Calculated properties

r²SCAN run on ScKF4 [P4/mmm, tetragonal] finished: calculated band gap = 5.71 eV
DD-r2SCANH run on Au2S [Pn-3m, cubic], -0.8% [111] uniaxial strain finished: calculated band gap = 3.25 eV
HISS run on ScIrGa2 [Cmcm], at 4.5 GPa finished: calculated band gap = 0.00 eV
GW (G₀W₀@r2SCAN) run on CsYIn2Br6 [R3], on the lattice of CsLaIn2Br6 finished: calculated band gap = 5.40 eV
rev-vdW-DF2 run on Sr2Ca2Ru4SiGe3 [I4mm, tetragonal] finished: calculated band gap = 0.00 eV
r2SCAN+SOC run on SrAg3Al2 [P6/mmm, hexagonal] finished: calculated band gap = 0.00 eV
CAM-B3LYP run on Sr2Nb2O7 [C2/m, monoclinic], cell parameters taken from Ca2Nb2O7 finished: calculated band gap = 8.98 eV [experiment: unstrained Sr2Nb2O7 (phase not stated): band gap = 3.9 eV (indirect, with tail to 3.4 eV, photoelectrolysis quantum efficiency)]
r²SCAN run on TiNbMo6 [Amm2, orthorhombic] finished: calculated band gap = 0.00 eV
PBEsol run on Ba3Bi2 [R-3, rhombohedral], cell parameters taken from Sr3Bi2 finished: calculated band gap = 0.00 eV
HSE06 run on SiC [P3m1, trigonal], (11-20) plane strained biaxially by +1.5% finished: calculated band gap = 2.48 eV [experiment: unstrained SiC (6H, P63mc): band gap = 3.0 eV (300 K, indirect)]
MS-PBEl run on In3AlP4 [R3m, rhombohedral] finished: calculated band gap = 1.35 eV [experiment: In3AlP4 (alloy, P63mc): band gap = 2.05 eV (nanostructure, 300 K, cathodoluminescence)]
DSH run on Be2C3 [Pnnm, orthorhombic] finished: calculated band gap = 2.09 eV